Computed values

DFT (PBE) gives Fe2ZrO3F4 [No. 53] a ρ_calc of 2.82 g cm⁻³, an energy relative to the most stable decomposition products of 200 meV per atom, a cohesive energy Ec of 5.29 eV per atom and a N(EF) of 0.31 per eV per atom.
r2SCAN+U gives Bi4NiCoO8 [P4/n] a net magnetization of 0.00 μB/atom.
r2SCAN meta-GGA predicts that WMn2Co4Ge [No. 123] has a ρ_calc of 10.22 g cm⁻³, a cohesive energy Ec of 4.80 eV per atom and a N(EF) of 0.44 per eV per atom.
Experimentally, TaTe2 (phase not stated) has a density of 9.4 g/cm³ (monoclinic). r2SCAN+rVV10 predicts that tantalum ditelluride [No. 160] has a ρ_calc of 8.76 g cm⁻³ and a N(EF) of 0.46 per eV per atom.
r2SCAN+U predicts that Sr2CoRuO6 [No. 12] has a maximum local magnetic moment of 2.90 Bohr magnetons, a magnetisation μ0M of 0.09 T and an energy by which FM order is favored over the best competing order of -50 meV per magnetic atom.
r2SCAN meta-GGA gives YNb4N5 [R-3m] a heat of formation of -1.40 eV per atom.
In experiments on Cr2ReO6 (P42/mnm), the ordered moment is 1.63 μB (for Cr, 2 K, neutron powder diffraction). r2SCAN meta-GGA gives Cr2ReO6 [No. 136] a maximum local magnetic moment of 2.38 Bohr magnetons and a magnetisation μ0M of 0.89 T.
r2SCAN meta-GGA gives Ca4Cu3Zn2P5 [P63/mmc] a bulk elastic modulus of 79 GPa.
DFT (PBE) predicts that ZrVIr6 [No. 123] has a heat of formation of -0.61 eV per atom.
r2SCAN+rVV10 predicts that CsGaSnTe4 [No. 125] has a ρ_calc of 4.69 g cm⁻³, an energy relative to the most stable decomposition products of 28 meV per atom and a cohesive energy Ec of 3.04 eV per atom.
HSE06 hybrid DFT predicts that AgAuSnTe3 [No. 9] has a heat of formation of -0.17 eV per atom.
r2SCAN+rVV10 gives Cu4NiTiSe4 [No. 82] a bulk elastic modulus of 81 GPa.
HSE06 hybrid DFT predicts that sodium nickel fluoride [No. 221] has a calculated smallest valence-to-conduction band separation at the same k-point of 5.98 eV.
r2SCAN, under hydrostatic pressure gives CaCrO4 [I41/amd] a B (hydrostatic compression) of 78 GPa.
r2SCAN meta-GGA predicts that Na2MnTeO6 [No. 14] has a maximum local magnetic moment of 2.51 Bohr magnetons, a magnetisation μ0M of 0.34 T and an energy by which FM order is favored over the best competing order of 5 meV per magnetic atom.
DFT (PBE) gives PaUTiO6 [No. 7] a net magnetization of 0.33 μB/atom.
r2SCAN+rVV10 gives KCuI4 [No. 63] a heat of formation of -0.58 eV per atom.
r2SCAN+rVV10 gives Rb2AuI7 [No. 139] a volume of 45.3 Å³ per atom.
Measurements on PbHfO3 (perovskite, Pbam) find a band gap of 3.4 eV (optical measurement). HSE06 hybrid DFT predicts that lead hafnate [No. 161] has a calculated smallest valence-to-conduction band separation at the same k-point of 4.02 eV.
derived from G₀W₀@HSE06 predicts that Ba2BeH6 [No. 156] (start: HSE06) has a band gap increase from HSE06 to G0W0 of 1.36 eV.
r2SCAN meta-GGA gives TaMnGe [No. 189] (remark: the magnetic order is undecided) a maximum local magnetic moment of 2.94 Bohr magnetons, a magnetisation μ0M of 0.00 T, an unsigned degree of spin polarisation at EF of 0.0 % and an energy by which FM order is favored over the best competing order of -74 meV per magnetic atom.
r2SCAN meta-GGA gives Cs2K2P2O7 [No. 8] a heat of formation of -2.37 eV per atom.
r2SCAN meta-GGA gives Y3Mn2Co13 [Cmmm] a volume of 14.3 Å³ per atom.
r2SCAN meta-GGA gives yttrium borate [No. 182] a net magnetization of 0.00 μB/atom.